DFT results

InAl2Sb3 [I-4m2]; PET-OMat-S (machine-learned potential); average volume per atom: 32.2 Å³/atom
cubic NaIn3 [Fm-3m]; PET-OMat-S (machine-learned potential); average volume per atom: 26.8 Å³/atom
monoclinic SnPtSSe3 [Pm]; PET-OMat-S+D3(BJ) (machine-learned potential); average volume per atom: 21.8 Å³/atom
orthorhombic GdScSi2 [Amm2]; PBE; average volume per atom: 20.3 Å³/atom
monoclinic In6P4SbAs [C2]; PBE+D3(BJ); average volume per atom: 27.7 Å³/atom
orthorhombic Hg2ZnTe3 [Imm2]; Stillinger-Weber (force field); average volume per atom: 31.8 Å³/atom
cubic AlB3N4 [P-43m]; PBEsol; average volume per atom: 7.0 Å³/atom
monoclinic HfSiO4 [P2_1/c]; PBE; average volume per atom: 10.3 Å³/atom; vs measured: HfSiO4 (I41/amd): volume = 10.73 Å³/atom (diffraction)
tetragonal In2Te5 [I4/m]; PBE; average volume per atom: 36.7 Å³/atom; vs measured: In2Te5 (C2/c): volume = 35.19 Å³/atom (diffraction)
body-centered cubic Nb; PET-OMat-S (machine-learned potential); average volume per atom: 18.3 Å³/atom; vs measured: volume = 18.07 Å³/atom (diffraction)
tetragonal Ba2TiZrO6 [P4/mmm]; PBE; average volume per atom: 14.2 Å³/atom
half-Heusler ZrNiSn; PBE; average volume per atom: 19.4 Å³/atom; vs measured: volume = 19.04 Å³/atom (diffraction)
monoclinic Zn2GeSiN4 [Pc]; MACE-MPA-0 (machine-learned potential); average volume per atom: 11.2 Å³/atom
cubic BaSnO3 [Pm-3m]; PBEsol; average volume per atom: 14.0 Å³/atom; vs measured: volume = 13.87 Å³/atom (diffraction)
chalcopyrite CuInTe2; PBEsol+D3; average volume per atom: 29.4 Å³/atom; vs measured: volume = 29.33 Å³/atom (diffraction)
monoclinic MgCdI4 [P2_1/m]; PET-MAD-S 1.6+D3(BJ) (machine-learned potential); average volume per atom: 40.2 Å³/atom
tetragonal MoB; PBEsol; average volume per atom: 10.1 Å³/atom; vs measured: volume = 10.23 Å³/atom (diffraction)
orthorhombic InAlPAs [Pmn2_1]; MACE-MPA-0 (machine-learned potential); average volume per atom: 24.8 Å³/atom
Te [Pm-3m]; WC; average volume per atom: 31.1 Å³/atom; vs measured: Te (P3121): volume = 33.94 Å³/atom (diffraction)
hexagonal V4SnGe3H4 [P-6m2]; MACE-MPA-0 (machine-learned potential) (remark: doubtful: it relaxed to a cell whose proportions differ from the given one's by over 8%); average volume per atom: 11.1 Å³/atom
orthorhombic InAlSb2 [Pmn2_1]; PET-OMAD-S (machine-learned potential); average volume per atom: 31.7 Å³/atom
monoclinic Sc2SbAsSe4Te2 [Pm]; PET-OMAD-S+D3(BJ) (machine-learned potential); average volume per atom: 23.7 Å³/atom
hexagonal diamond Si [P63/mmc]; PET-MAD-S 1.6 (machine-learned potential); average volume per atom: 20.2 Å³/atom; vs measured: Si (Fd-3m): volume = 20.02 Å³/atom (298 K, diffraction)
rhombohedral Sb [R-3m]; SevenNet-l3i5 (machine-learned potential); average volume per atom: 32.1 Å³/atom; vs measured: volume = 30.20 Å³/atom (diffraction)
t-ZrO2; r2SCAN; average volume per atom: 11.3 Å³/atom; vs measured: volume = 11.16 Å³/atom (diffraction)
rhombohedral In5PAs4 [R3m]; r2SCAN; average volume per atom: 27.9 Å³/atom
monoclinic Hf2TiSiO8 [Pm]; MACE-MPA-0 (machine-learned potential); average volume per atom: 11.5 Å³/atom
NaGeSiN3 [Cm]; PBE; average volume per atom: 11.7 Å³/atom
rhombohedral HfZrN2I2 [R3m]; PBE+D3(BJ); average volume per atom: 20.4 Å³/atom
ilmenite MgSnO3; PET-OMAD-S+D3(BJ) (machine-learned potential); average volume per atom: 11.1 Å³/atom
trigonal SnGe3 [P-3m1]; r2SCAN; average volume per atom: 25.8 Å³/atom
orthorhombic WMoO6 [Amm2]; rev-vdW-DF2; average volume per atom: 12.7 Å³/atom